Calculations on Cd3CoS2Se2 in Amm2 (spins alternating (001) planes) with DFT-PBE yield a largest spin moment on one atom of 2.275 μB and an energy relative to the ferromagnetic start of -32.31 meV per Co atom. With DFT-PBEsol, we obtain for MgMnSeTe in Pm a largest spin moment on one atom of 4.169 μB. Calculations on O3-CrNaO2 (on the lattice of NaMoO2) with DFT-PBEsol yield a largest spin moment on one atom of 2.672 μB. Calculations on K4NiFe2O6 in C2/m with PBE+U yield a largest spin moment on one atom of 2.980 μB. With DFT-r2SCAN, we obtain for O4PV in Cmmm (+2.4% biaxial strain in the (001) plane, other dimensions held) a largest spin moment on one atom of 1.325 μB. As measured, unstrained O4PV (Cmcm) has an ordered moment of 0.8 μB (for V, 2 K, neutron powder diffraction). With DFT (LDA), we obtain for CaO2RuSe in P4/mmm (at 15 GPa) (remark: doubtful) a largest spin moment on one atom of 0.000 μB. With DFT-PBE, we obtain for CrGa10La2 in I4/mmm a largest spin moment on one atom of 2.630 μB. With DFT-PBE, we obtain for MnPbSTe in R3m (remark: not the ground state) a largest spin moment on one atom of 4.582 μB. Calculations on Se4VW in Cmmm with DFT-PBE (remark: doubtful) yield a largest spin moment on one atom of 0.643 μB. With PBE+U, we obtain for Co3F12LiRb2 in C2/m a largest spin moment on one atom of 3.260 μB. Calculations on TlMnF3 in Pm-3m with PBEsol+U yield a largest spin moment on one atom of 4.644 μB. In experiments on it, the ordered moment is 4.9 μB (for Mn, neutron powder diffraction). With DFT-PBE, we obtain for Cd3MnTe4 in Pmm2 (+4.5% biaxial strain in the (001) plane) a largest spin moment on one atom of 4.121 μB. With DFT-r2SCAN, we obtain for CaCrFeO4 in Pmmn a largest spin moment on one atom of 4.070 μB. Calculations on MnSSeZn in P3m1 with DFT-PBE yield a largest spin moment on one atom of 4.258 μB. With DFT-PBE, we obtain for As4LaMn4Rb in C2/m (+4.5% shear strain between [010] and [001]) a largest spin moment on one atom of 3.442 μB, an energy relative to the unstrained cell of 4.570 meV/atom and a shear stress of 1.520 GPa. With PBE+U, we obtain for Co2NiO7P in Cm a largest spin moment on one atom of 3.000 μB.